Computed values

[HSE06] CdCl2 (P-3m1): computed band gap = 5.00 eV [measured: CdCl2 (R-3m): band gap 6.4 eV (single crystal, near-normal-incidence reflectance)]
[HSE06] Y3Bi2Sb (P-3m1, no. 164): computed band gap = 0.00 eV
[HSE06] Rb2YPuO4 (P2/m, no. 10): computed band gap = 2.24 eV
[HSE06] MnGa2S4 (I-42m, no. 121): computed band gap = 2.64 eV [measured: MnGa2S4 (I-4): band gap 3.47 eV (single crystal, in the basal plane, spectroscopic ellipsometry)]
[r2SCAN] ThCr2Si2-type SrCo2Si2 (I4/mmm): computed band gap = 0.00 eV
[r2SCAN] Ca4MgAg3 (P4/mmm): computed band gap = 0.00 eV
[HSE06] Y5As4P (I4/m, no. 87): computed band gap = 0.00 eV
[HSE06] SnS (Cmcm): computed band gap = 1.30 eV [measured: SnS (Pnma): band gap 1.1 eV]
[HSE06] NpPuO5 (C2/c, no. 15): computed band gap = 2.35 eV
[GW (G₀W₀@r2SCAN)] MgZn2As2 (P-3m1, no. 164): computed band gap = 0.89 eV
[r2SCAN+rVV10] SrRhBi2 (P4/nmm): computed band gap = 0.00 eV
[r2SCAN] AgScSnSeS2 (Cmcm, no. 63): computed band gap = 0.94 eV
[HSE06] LaPdAuSn (P63mc, no. 186): computed band gap = 0.00 eV
[HSE06] FeTi3Sb2(PO4)6 (R3, no. 146): computed band gap = 1.83 eV
[r2SCAN] VWPt6 (P-6m2, no. 187): computed band gap = 0.00 eV
[HSE06] RbCoSbCl6 (P312, no. 149): computed band gap = 3.47 eV
[HSE06] C6H9N5Pd (P-1): computed band gap = 4.65 eV
[HSE06] C18H9BO3 (C2/c): computed band gap = 3.45 eV
[HSE06] RaLuAgS3 (C2/m, no. 12): computed band gap = 2.00 eV
[HSE06] K2CaRhO4 (P2/m, no. 10): computed band gap = 0.95 eV
[HSE06] TmMo2SbO9 (C2/c, no. 15) (remark: 4f levels left out): computed band gap = 4.20 eV
[r2SCAN+rVV10] K2LiVAs2 (Ibam, no. 72): computed band gap = 0.00 eV
[r2SCAN] Sr3PdIn3Sn2 (P-62m): computed band gap = 0.00 eV
[r2SCAN] SrIr4Zn8 (I4/mmm, no. 139): computed band gap = 0.00 eV
[HSE06] Rb3NaMg2Pb2 (Pm, no. 6): computed band gap = 0.00 eV
[HSE06] beta-K2SO4-type Cs2SeO4: computed band gap = 6.08 eV
[HSE06] antiperovskite Sr3SnO (Pm-3m, no. 221): computed band gap = 0.16 eV
[HSE06] NH4F (P63mc, no. 186): computed band gap = 7.84 eV
[HSE06] Li2Nb4O11 (C2/c, no. 15): computed band gap = 4.13 eV
[HSE06] K3GdI6 (C2, no. 5): computed band gap = 4.25 eV
[r2SCAN+U+rVV10] Na2AgNiBr6 (P1): computed band gap = 0.28 eV
[HSE06] C10H12N4O3 (P21): computed band gap = 4.15 eV